In the lab, YbFeO3 (Pnma) shows a size of the birefringence of 0.042 (orthorhombic perovskite, at 633 nm). perovskite YbFeO₃ was studied in HSEsol (remark: of the electrons alone, at long wavelengths), where its index of refraction equals 2.27 and its birefringence δ equals 0.0430.
Experimentally, CdIn2S4 (Fd-3m) has a = 10.797 Å (spinel). CdIn₂S₄ (Fd3̄m) was studied in DFT-PBEsol, where its a equals 10.846 Å.
As measured, Cr (Im-3m) has a = 2.885 Å (bcc). Cr (Im-3m) was studied in DFT-r2SCAN, where its a equals 2.963 Å.
Within r2SCAN+rVV10, wolframite-type MgWO₄ (P2/c) is found to have a highest Γ-point phonon frequency including LO-TO splitting of 929 cm⁻¹.
Cs₂CO₃ (P2₁/c) was studied in optB86b-vdW, where its a equals 6.075 Å, its lattice constant b equals 10.115 Å, its c-axis lattice parameter equals 8.105 Å and its β equals 97.84 deg.
When AgInTe2 (I-42d) is measured, the volume is 33.02 Å³/atom (diffraction). AgInTe₂ (I4̄2d) was studied in rev-vdW-DF2, where its V/N equals 34.2 A^3/atom.
Within rVV10, Reuss's bound, as under hydrostatic pressure, Ca₂CuO₃ (Immm) is found to have a compression modulus of 111 GPa.
Experiment gives Sm2O3 (C2/m) a formation enthalpy of -3.7801 eV/atom (monoclinic, 298 K). Sm2O3 (C2/m) was studied in DFT (LDA), where its enthalpy of formation equals -3.73 eV/atom.
Within RPBE, GdAlO₃ perovskite (remark: in its own antiferromagnetic order) is found to have a net magnetic moment μ of 0.00 Bohr magnetons per atom.
Bi₁₂GeO₂₀ (I23) was studied in DFT-r2SCAN, where its enthalpy of formation equals -1.35 eV/atom.
Experiment gives Co2FeGa (Fm-3m) a saturation moment per atom of 1.26 μB. Co2FeGa (Fm-3m) was studied in HSEsol, where its net magnetic moment μ equals 1.36 Bohr magnetons per atom.
When MgTe (P63mc) is measured, the band gap is 3.49 eV (β, wurtzite, direct). wurtzite MgTe (geometry from r2SCAN plus rVV10 nonlocal correlation) was studied in DD-r2SCANH with spin-orbit coupling, where its calculated minimum direct band gap equals 3.91 eV.
Experiment gives KTaO3 (Pm-3m) an electronic permittivity of 4.3 (single crystal, infrared reflectivity). cubic KTaO₃ was studied in r2SCANh, where its high-frequency dielectric constant equals 4.61.
When Ba2SmInTe5 (Cmc21) is measured, the volume is 35.76 Å³/atom (153 K, diffraction). Ba₂SmInTe₅ (Cmc2₁) was studied in r2SCAN+D3, where its V/N equals 36.7 A^3/atom.
Measurements on CuSe (P63/mmc) find a formation enthalpy of -39.5 kJ/mol (298 K). Within revTPSS, klockmannite CuSe (P6₃/mmc) is found to have an enthalpy of formation of 0.01 eV/atom.
In experiments on Na2In2GeS6 (Cc), the volume is 25.07 Å³/atom (293 K, diffraction). Na₂In₂GeS₆ (Cc) was studied in RPBE, where its V/N equals 28.4 A^3/atom.
As measured, CaS (Fm-3m) has a = 5.683 Å (cubic). Within DFT-PBEsol, rock-salt CaS (Fm-3m) is found to have an a of 5.633 Å.
Within vdW-DF-cx, Tb₃Fe₅O₁₂ (Ia3̄d) (remark: 4f moments left out) is found to have a μ_spin(Fe) of 3.49 μB.
As measured, Ba2V2Te2O11 (P21/m) has a volume of 16.18 Å³/atom (293 K, diffraction). Ba₂V₂Te₂O₁₁ (P2₁/m) was studied in rev-vdW-DF2, where its V/N equals 16.2 A^3/atom.
In experiments on TiBr2 (P-3m1), the formation enthalpy is -407.4 kJ/mol, or -1.407 eV/atom (298 K). TiBr₂ (P3̄m1) was studied in BEEF-vdW, where its enthalpy of formation equals -1.10 eV/atom.
rock-salt BaTe was studied in HSE06, corrected for spin-orbit coupling, where its calculated minimum direct band gap equals 2.44 eV.
Within DFT-HSE06, Pb2VO2(SeO3)2Cl (P21) (on the r2SCAN structure) is found to have a calculated minimum direct band gap of 2.62 eV.
As measured, Y2O3 (Ia-3) has a shear modulus of 66.3 GPa (cubic), a Young's modulus of 173 GPa (cubic), a Poisson's ratio of 0.299 (polycrystal, 293 K), a C11 of 223.6 GPa (single crystal, 295 K, Brillouin spectroscopy) and a C12 of 101 GPa (cubic, single crystal, 298 K). Within optB86b-vdW, bixbyite Y₂O₃ is found to have an isotropic modulus of rigidity of 65.0 GPa, an effective isotropic Young modulus Y of 170 GPa, a Poisson's ratio (polycrystalline average) of 0.306, an elastic constant C11 of 215 GPa, an elastic constant C12 of 111 GPa and an elastic constant C13 of 111 GPa.
Within DFT-r2SCAN, YNiGe₃ (Cmmm) is found to have an enthalpy of formation of -0.61 eV/atom.